DFT results

Q: What does SevenNet-l3i5 (machine-learned potential) give for Al4CoCu2Rh in P4/mmm (remark: without LO-TO splitting)?
A: The top optical phonon is 334 cm-1.

Q: What does SCAN give for CrFeO3 in R3c?
A: The calculated smallest direct gap is 1.419 eV.
Experimentally, CrFeO3 (alloy, R-3c) has a band gap of 1.67 eV (diffuse reflectance at room temperature).

Task: estimate the DFT-LDA result for BBe2F2KO3 in R32.
Answer: volume 10.8 Å³/atom
In the lab, BBe2F2KO3 (R32) shows a volume of 11.78 Å³/atom (diffraction).

Q: What does PBE+D3(BJ) give for TiPtTe4 in P2/m?
A: The density of states within about 0.2 eV of the Fermi level is 0.585 states/eV per atom, the spin polarisation near the Fermi level is 19.98 % and the largest spin moment on one atom is 0.188 μB.

Q: What does PBEsol+D3(BJ) give for Ga4SSe2Te in P3m1 (P3m1 chemical order, 12% hetero-pairs)?
A: The energy of formation is -0.48 eV/atom.

Task: estimate the EAM (force field) result for Co2Fe2Ni7Pt in Pmm2.
Answer: bulk modulus 176 GPa

Q: What does revPBE give for SrVBi2 in I4/mmm?
A: The net moment is 0.74 μB/atom.

Q: What does GW (G0W0 from LDA) give for tetragonal lead titanate?
A: The calculated smallest direct gap is 3.777 eV.

Q: What does PBE+U give for Co2Nb4O13Rb2 in C2/m?
A: The calculated gap between filled and empty bands at the mesh's k-points, which can be wider than the band gap (0 if under 0.1 eV) is 1.95 eV.

Q: What does SevenNet-0 (machine-learned potential) give for RuSi2VZr in I-4m2?
A: The volume is 15.3 Å³/atom.

Q: What does DFT (PBE) give for Ge6Mn6Sc in P6/mmm (+3% uniaxial strain parallel to [1-100])?
A: The calculated band gap is 0.00 eV.

Q: What does DFT-LDA give for Hf2S6Zr in P-3m1 (under biaxial strain of -2.25% in the (0001) plane)?
A: The calculated smallest direct gap is 1.388 eV.